DFT results

Formula  Symmetry  System  Functional  Remark  Result  experiment
AgCuAl2  P4mm, #99  Li_Ag center, sublattice concentration 1/8  GGA-PBEsol  -  lattice constant a 2.799 Å; lattice constant c 7.557 Å; mean distance from the doped site to its 12 nearest neighbours 2.770 Å; change in volume per atom -0.642 %  -
Ta2Nb2BC  P-3m1, #164  (10-10) facet, 10.8 Å thick film  LDA  -  mean distance to the nearest neighbour 2.167 Å; distance between the film's outermost nuclei 9.339 Å; shortest distance between two atoms 2.087 Å  -
Al5GaN4As2  P31m, #157  -  GGA-PBEsol  -  volume 14.0 Å³/atom  -
MoCrS2Se2  P3m1  -  r2SCAN+rVV10  -  elastic constant C33 36.14 GPa; elastic constant C44 7.80 GPa; Poisson's ratio (Hill average) 0.266  -
PdAl2  Fm-3m, #225  (111) facet, 13.7 Å thick film  LDA (VWN)  doubtful: it includes the strain energy of another functional's geometry  surface energy 1.27 J/m2  -
In2PSb  R3m, #160  -  GGA-PBE  -  density of states within about 0.4 eV of the Fermi level 0.085 states/eV per atom  -
Zn5Se3Te2  Imm2  -  GGA-PBE  -  formation energy -0.62 eV/atom  -
Ni4SiGeO8  F-43m, #216  -  PBE+U  doubtful  net magnetic moment 0.57 μB/atom  -
L12 Cu3Ag  Pm-3m, #221  neutral V_Cu center, 32-atom supercell, Ag-rich conditions  LDA  doubtful: it includes the strain energy of another functional's geometry  formation energy 1.24 eV  -
GaAl5P2As4  Cm, #8  (010) facet, 18.0 Å thick film  PBEsol+D3(BJ)  -  ionization energy 5.31 eV  -
common salt (NaCl)  -  neutral V_Na center, 32-atom supercell, Cl-rich conditions  GGA-PBE  -  formation energy 1.22 eV  -
W2SSe3  P-6m2, #187  -  HSE06@PBE  -  calculated widest gap near the Fermi level 1.010 eV; calculated gap between filled and empty levels 1.010 eV  -
zinc telluride (ZnTe)  -  (110) facet, 15.0 Å thick film  PW91  -  ionization energy 5.15 eV  ionisation energy 5.76 eV ((110) face)
Al10Ga2C3  C2, #5  -  GGA-PBE  -  mean distance from Ga to its nearest neighbour 2.435 Å; mean distance from Al to its nearest neighbour 2.240 Å  -
zinc-blende InP  F-43m  -  GGA-PBEsol  -  longitudinal speed of sound in a polycrystal 4.828 km/s; transverse speed of sound in a polycrystal 2.615 km/s; elastic Debye temperature 296.0 K  longitudinal speed of sound 5.13 km/s, transverse speed of sound 3.1 km/s, Debye temperature 422 K (300 K, calorimetric)
CSi3  R3m, #160  (11-20) facet, 5.0 Å thick film  GGA-PBE  -  work function 4.94 eV  -
TiTa2Ge2Si4  C2, #5  neutral V_Si center (next to 2 Ge, 7 Si, 2 Ta and 3 Ti), 27-site supercell, all Δμ = 0 relative to the elemental phases  PET-OMAD-S (machine-learned potential)  -  formation energy 2.11 eV  -
Al2Cu  P-3m1, #164  neutral H_i center, +2% biaxial strain in the (0001) plane (cubic {111}), 27-atom supercell, Al-rich conditions  SCAN  doubtful: it includes the strain energy of another functional's geometry  formation energy 0.58 eV  -
ThCr2Si2-type LaPd2As2  -  Cu_Pd center, sublattice concentration 1/10  r²SCAN  -  lattice constant a 4.311 Å; lattice constant c 10.47 Å; mean distance from the doped site to its 4 nearest neighbours 2.485 Å; change in volume per atom -0.527 %  -
HgGeSb2  R3m, #160  (11-20) facet, 4.5 Å thick film  GGA-PBEsol  -  mean distance to the nearest neighbour 2.608 Å; distance between the film's outermost nuclei 3.408 Å; shortest distance between two atoms 2.551 Å  -
HfNF  F-43m, #216  (110) facet, 16.3 Å thick film  GGA-PBEsol  -  calculated band gap 3.20 eV  -
Sr3CaAs2H2  Fmmm, #69  -  MACE-MPA-0 (machine-learned potential)  -  shear modulus (Hill average) 24.94 GPa; Young's modulus (Hill average) 61.62 GPa; highest zone-centre vibration of the computed cell 985.9 cm⁻¹; energy of mixing from Sr2AsH and Ca2AsH in the P4/mmm structure 16.65 meV/atom  -
HfZr2TiSi4  Pm, #6  neutral V_Si center (site 1 of 4), 32-site supercell, all Δμ = 0 relative to the elemental phases  PET-OMAD-S (machine-learned potential)  -  formation energy 2.44 eV  -
BiSbSe2Te  C2/m, #12  -  PBE+D3(BJ)  doubtful: the gap is so narrow that the bands may be inverted  hole mass (harmonic mean over directions) 0.111 m_e  -
NbWTi2O8  Pm, #6  -  r²SCAN  -  density of states within about 0.4 eV of the Fermi level 0.409 states/eV per atom  -
β-trisilicon tetranitride  -  -  GGA-PBE  doubtful: it includes the strain energy of another functional's geometry  formation energy -1.09 eV/atom  formation enthalpy -828 kJ/mol (powder, 298.15 K, fluorine combustion calorimetry)
Hf4N3  I4/mmm, #139  (100) facet, 11.2 Å thick film  GGA-PBEsol  -  work function 2.86 eV  -
ZrPI  -  neutral Zr_I center in a sheet, 36-atom simulation cell  PBE0@PBE  doubtful  ionization energy 5.38 eV  -
Be2Cd4ZnHgSe8  Cm, #8  -  PW91  -  calculated band gap 0.65 eV  -
ScGe2NbO8  I-4  Sb substituting for Ge (site 1 of 2), 1 in 4  LDA  doubtful  net spin moment of the cell 0.002 μB; largest spin moment on one atom 0.000 μB  -
RhPb2  I4/mcm, #140  (101) facet, 8.8 Å thick film  GGA-PBE  -  calculated band gap 0.00 eV  bulk RhPb2 (C16, I4/mcm): band gap 0 eV (a metal, no gap)
GeSiO4  P2/c  (001) surface, 9.3 Å film  PET-OMAD-S (machine-learned potential)  -  surface energy 1.55 J/m2  -